* siderite (iron(II) carbonate), -0.8% isotropic strain within the (0001) plane: LDA net magnetic moment μ 0.80 μB/atom
* Ga2Al3Sb5 (#5): PBEsol mass density 4.760 g/cc, mean nearest-neighbor separation 2.653 Å, lattice parameter a 13.73 Å, length of lattice vector b 6.139 Å, unit cell dimension c 9.707 Å, lattice parameter β (conventional cell) 135.0 °
* InCu7O4 (#12): r²SCAN directionally averaged hole effective mass (harmonic mean) 1.508 mₑ
* CrNi3Tl2Se4 (#115), uniaxial [001] strain of -0.5%: PBE lattice parameter a 3.925 Å, unit cell dimension c 14.03 Å, mass density 7.320 g/cc, mean nearest-neighbor separation 2.580 Å, shortest center-to-vertex distance in the Cr coordination polyhedron 2.421 Å, d_max from Cr to its first coordination shell 2.775 Å
* MnTi2SnO6 (#146), +1.5% isotropic strain within the (0001) plane: SevenNet-0 (machine-learned potential) E_strain 4.351 meV per atom, mean biaxial stress (tension positive) 3.821 GPa
* TaNbN2 (#174): PET-OMat-S (machine-learned potential) arithmetic mean of the Voigt and Reuss shear moduli 168.9 GPa, VRH Young's modulus 425.1 GPa, stiffness matrix element C11 490.4 GPa, stiffness matrix element C12 213.1 GPa, stiffness matrix element C13 158.0 GPa, stiffness matrix element C33 605.9 GPa
* PtSn4 (Ccce): rev-vdW-DF2 V/N 25.5 A^3/atom; vs experiment: volume = 23.39 Å³/atom (diffraction)
* Zn3P2O8 (#15), uniaxial [010] strain of +1.6%: PBE lattice parameter a 8.299 Å, length of lattice vector b 5.754 Å, unit cell dimension c 15.49 Å, mass density 3.578 g/cc, mean nearest-neighbor separation 1.637 Å, shortest center-to-vertex distance in the Zn coordination polyhedron 1.921 Å; vs experiment: Zn3P2O8 (C2/c): a = 8.14, b = 5.63, c = 15.04 Å (on the paper's own axes); unstrained Zn3P2O8 (monoclinic, C2/c): density = 3.83 g/cm³
* TaNb2C3 (Immm): PBE (remark: doubtful: it includes the strain energy of another functional's geometry) ΔE_f -0.63 eV atom⁻¹
* GeP, sheet, -2.4% biaxial strain in its plane: GLLB-SC calculated smallest direct gap 2.518 eV
* AuCu6 (#166), uniaxial [0001] strain of -0.5%: RPBE V/N 13.6 A^3/atom
* TiGe (P63/mmc), started as NiAs type: PET-OMAD-S (machine-learned potential) total energy with respect to the P63/mmc structure -337.5 meV per atom
* Co2NiAgAl4 (#47), uniaxial [100] strain of -0.5%: PBEsol average DOS within approximately ±0.2 eV of the Fermi level 0.435 states/eV per atom, spin polarization P close to the Fermi level 4.26 %, maximum local spin moment 0.481 Bohr magnetons, E_strain 0.138 meV per atom, uniaxial normal stress (compression negative) -0.605 GPa
* barium metatitanate (BaTiO3) (#38): HSE06 calculated band-gap energy 3.55 eV; vs experiment: BaTiO3 (phase not stated): band gap = 3.41 eV (polycrystal, thermal gap extrapolated to 0 K from high-temperature redox enthalpies, high-temperature equilibrium conductivity)
* antifluorite dipotassium monosulfide: PBE mass density 1.759 g/cc, mean nearest-neighbor separation 3.234 Å, lattice parameter a 7.468 Å, mean distance between the sulfur site and the 8 closest atoms 3.234 Å; vs experiment: density = 1.74 g/cm³, a = 7.391 Å (antifluorite)
* In5BN4P2 (#156), biaxially strained by +2% in the (0001) plane, cell otherwise fixed: SevenNet-0+D3(BJ) (machine-learned potential) E_strain 7.370 meV per atom, mean biaxial stress (tension positive) 3.460 GPa
* Ruddlesden-Popper Sr2ZrO4 (I4/mmm), at 12 GPa: HSE06@PBE calculated smallest direct gap 5.272 eV
* Pt2Ni2SiGe3 (#6), [001]–[010] shear strain: +3.38%: PBEsol average DOS within approximately ±0.2 eV of the Fermi level 0.348 states/eV per atom, E_strain 3.144 meV per atom, shear stress 2.127 GPa
* Ta3NbO10 (#6), biaxially strained by -3.6% in the (010) plane, cell otherwise fixed: HSE06@PBE calculated smallest direct gap 4.622 eV
* NbCo2Al (#123): PBE bulk modulus K 193 GPa
* NiPt (R-3m): r²SCAN net magnetic moment μ 0.59 μB/atom; vs experiment: NiPt (disordered, Fm-3m): saturation moment per atom = 0.25 μB (disordered, vibrating sample magnetometer)
* DyCo2Si2 (#139): PBEsol mass density 7.915 g/cc, mean nearest-neighbor separation 2.392 Å, lattice parameter a 3.828 Å, unit cell dimension c 9.638 Å, mean distance between the cobalt site and the 4 closest atoms 2.246 Å; vs experiment: a = 3.936, c = 9.75 Å (diffraction)
* WMo3O12 (#6), uniaxial [100] strain of -1.5%: rVV10 calculated band-gap energy 1.13 eV
* Li2Ga2SeTe3 (Fmm2), at 4.5 GPa: MACE-MPA-0 (machine-learned potential) V/N 23.1 A^3/atom
* Ti4Nb3Al9 (#123), -2% isotropic strain within the (001) plane: revTPSS average DOS within approximately ±0.4 eV of the Fermi level 0.617 states/eV per atom, mean biaxial stress (tension positive) -4.909 GPa
* cubic spinel zinc aluminum sulfide, uniaxial [110] strain of -0.8%: PET-OMat-S (machine-learned potential) V/N 18.2 A^3/atom; vs experiment: unstrained ZnAl2S4 (Fd-3m): volume = 17.88 Å³/atom (diffraction)
* CsCl-type ruthenium monosilicide (#221): r²SCAN V/N 12.4 A^3/atom
* Mo4SSe3Te4 (P3m1): PBE+D3(BJ) lattice parameter a 3.362 Å, unit cell dimension c 26.24 Å, mass density 7.517 g/cc, mean nearest-neighbor separation 2.587 Å, shortest center-to-vertex distance in the Se coordination polyhedron 2.535 Å, d_max from Se to its first coordination shell 2.544 Å
* NaCuCl2 (#166): PBEsol calculated smallest direct gap 1.518 eV
* AlSb (F-43m), +3% biaxial strain in the (001) plane: LDA E_strain 12.23 meV per atom, mean biaxial stress (tension positive) 2.243 GPa
* ZrSiC2 (#156), -1.6% isotropic strain within the (0001) plane: r²SCAN directionally averaged hole effective mass (harmonic mean) 0.845 mₑ, E_strain 7.459 meV per atom, mean biaxial stress (tension positive) -5.767 GPa
* Ba2Eu3Ge7 (#189): PBE+U net magnetic moment μ 0.00 μB/atom